{"formula": "half-Heusler HfPtSn", "xc": "LAK", "calculated band gap Eg [eV]": 1.19}
{"formula": "layered LiCoO2", "xc": "rev-vdW-DF2", "calculated band gap Eg [eV]": 1.09}
{"formula": "rock-salt YN", "sg": "Fm-3m", "xc": "vdW-DF-cx", "calculated band gap Eg [eV]": 0.14, "expt.": "band gap 1.5 eV"}
{"formula": "Pr2Te4O11", "sg": "C2/c", "case": "on the r2SCAN structure", "xc": "an optimally tuned hybrid", "remark": "4f levels left out", "calculated band gap Eg [eV]": 5.28}
{"formula": "Bi2O2Se", "sg": "I4/mmm", "xc": "B3LYP", "calculated band gap Eg [eV]": 1.37}
{"formula": "NaAsSe2", "sg": "Pbca", "case": "on the r2SCAN+rVV10 structure", "xc": "HSE06", "calculated band gap Eg [eV]": 1.65, "expt.": "NaAsSe2 (Pc): band gap 1.75 eV (powder, optical absorption edge)"}
{"formula": "spinel HgCr2S4", "xc": "r2SCAN", "calculated band gap Eg [eV]": 0.43, "expt.": "optical gap 1.4 eV (optical absorption edge)"}
{"formula": "alpha-CsCl", "sg": "Pm-3m", "xc": "BEEF-vdW", "calculated band gap Eg [eV]": 5.14, "expt.": "band gap 8.3 eV"}
{"formula": "chalcopyrite AgAlSe2", "case": "on the r2SCAN structure", "xc": "HISS", "calculated band gap Eg [eV]": 2.79, "expt.": "band gap 2.55 eV (chalcopyrite)"}
{"formula": "cubic BAs", "case": "on the r2SCAN structure", "xc": "QSGW", "calculated band gap Eg [eV]": 2.23, "expt.": "band gap 1.81 eV (cubic)"}
{"formula": "orthorhombic PdSe2", "case": "on the r2SCAN+rVV10 structure", "xc": "HISS", "calculated band gap Eg [eV]": 0.95, "expt.": "band gap 0.49 eV (layered pentagonal, 300 K, photoconductor spectral response)"}
{"formula": "α-GeS", "xc": "optB86b-vdW", "calculated band gap Eg [eV]": 1.08, "expt.": "band gap 1.8 eV (orthorhombic)"}